DFT results

compound, symmetry, system, functional, remark, volume [Å³/atom], experiment
TiGe3O8, #12, +2% isotropic strain within the (010) plane, PBEsol, -, 10, -
IrCuAl2, #67, -1.2% isotropic strain within the (010) plane, PBEsol, -, 13, -
YPt2InAs, P4/nmm, -, PBEsol, -, 20, -
ferroelectric lithium niobate, #161, -1.5% isotropic strain within the (10-10) plane, PBEsol, -, 10, "unstrained LiNbO3 (R3c): volume 10.62 Å³/atom (293 K, diffraction)"
Si2CGe, #115, -1% isotropic strain within the (001) plane, PBE+D3(BJ), -, 15, -
VCrB7C, Pm, -, MACE-MPA-0 (machine-learned potential), -, 8, -
Nd2AlGaO6, #148, -, SevenNet-l3i5 (machine-learned potential), -, 11, -
PdAuIn8, #21, -, PET-OMat-S (machine-learned potential), -, 26, -
Ge2InGa3S8, #21, -, SevenNet-0 (machine-learned potential), -, 21, -
Sc3GaN4, #166, -, MACE-MPA-0 (machine-learned potential), -, 11, -
cadmium, #191, -, PBE, -, 24, Cd (P63/mmc): volume 21.59 Å³/atom (diffraction)
Sn3Ge, P-4m2, -1.6% biaxial strain in the (001) plane, PBE, -, 33, -
Bi2WO6, Cmce, -, r2SCAN, -, 14, "Bi2WO6 (Pca21): volume 13.53 Å³/atom (296 K, diffraction)"
PtNiSi3, #156, -, PBEsol, -, 14, -
C3Si5, #156, -, LAK, -, 11, -
TaNbAl6, #12, at p = 2 GPa, PBEsol, -, 15, -
HfZr2TiO8, #8, -2.4% strain applied along the [100] axis, PBEsol, -, 13, -
tetradymite-type Sb2SeTe2, -, +2.25% strain applied along the [11-20] axis, SevenNet-0+D3(BJ) (machine-learned potential), -, 30, "unstrained Sb2SeTe2 (R-3m): volume 30.32 Å³/atom (302 K, diffraction)"
GeSi2, #164, +2.4% strain applied along the [1-100] axis, GFN1-xTB (tight binding), -, 23, -
W2MoCrN4, P-3m1, +1.5% uniaxial strain along [11-20], PBEsol, doubtful, 10, -
La3In4Ge, #140, -, PBEsol, -, 27, -
zinc-blende GaP, F-43m, -3% biaxial strain in the (001) plane, PET-OMat-S (machine-learned potential), -, 20, unstrained GaP (F-43m): volume 20.24 Å³/atom (diffraction)
Mg2GeSiO6, #146, -, SevenNet-l3i5 (machine-learned potential), -, 10, -
HfZrN, #65, -, MACE-MPA-0 (machine-learned potential), -, 16, -
KLaZr2O6, #121, +1.6% isotropic strain within the (001) plane, PBE, -, 14, -
LaGa2, #191, -, SevenNet-0 (machine-learned potential), -, 24, volume 23.79 Å³/atom (diffraction)
Fe3AuZn2, #164, -, SevenNet-l3i5 (machine-learned potential), -, 14, -
Na3CoO3, #217, -, PBE, -, 16, Na3CoO3 (P-1): volume 13.78 Å³/atom (diffraction)
Al8C4S3O, #160, -, PBEsol, -, 15, -
Ta3W, #65, -, PBE, -, 18, -
RbGe3VO9, P-6c2, -, PBE+U, -, 15, -
zincblende SiSn, -, -, LDA, -, 26, -